Calculated properties

Compound	Symmetry	Functional	Remark	Magnetization M [Bohr magnetons per atom]	expt.
orthorhombic Eu₃In₂P₄	Pnnm, No. 58	r2SCAN	-	2.33	-
hexagonal Ce₃Ga₃Ge₂O₁₀S₃	P6̄2c, No. 190	r2SCAN+D3	-	0.14	-
hexagonal Br₃CsMn	P6₃/mmc, No. 194	r2SCAN+U+rVV10	in its own antiferromagnetic order	0.00	-
tetragonal MnNi	P4/mmm, No. 123	B3LYP	-	2.50	-
cubic FeGe	-	r2SCAN	in its own antiferromagnetic order	0.00	saturation moment per atom 0.5 μB (B20, bulk, field-saturated helimagnet)
perovskite EuMnO₃	-	BLYP	-	0.60	-
cubic Cd₂O₇Re₂	Fd3̄m, No. 227	RPBE	in its own antiferromagnetic order	0.00	-
LiNiPO4	Pnma	r2SCAN	in its own antiferromagnetic order	0.00	-
CrAs	Pnma	MS2	in its own antiferromagnetic order	0.00	CrAs (zincblende, F-43m): saturation moment per atom 1.5 μB (film, 300 K, epitaxial on GaAs(001), field in plane, SQUID magnetometry)
B19 PdTi	Pmma, No. 51	PBE+D3	-	0.00	-
full-Heusler Co₂FeGe	-	PBE	-	1.41	saturation moment per atom 1.385 μB (full-Heusler)
C14 Fe₂Sc	-	revTPSS	-	0.89	net moment 0.967 μB/atom (at 4.2 K, by magnetometry)
orthorhombic FeLuO₃	Pnma, No. 62	revPBE	in its own antiferromagnetic order	0.00	saturation moment per atom 0.0108 μB (orthoferrite, in a saturating field, weak ferromagnetic moment of canted antiferromagnet)
C14 Laves phase Fe₂Nb	P6₃/mmc, No. 194	B3LYP	-	1.59	-
perovskite O₃TiY	Pnma, No. 62	vdW-DF2	-	0.20	saturation moment per atom 0.166 μB (single crystal)
orthorhombic BaF₄Mn	Cmc2₁, No. 36	PBE+D3	in its own antiferromagnetic order	0.00	-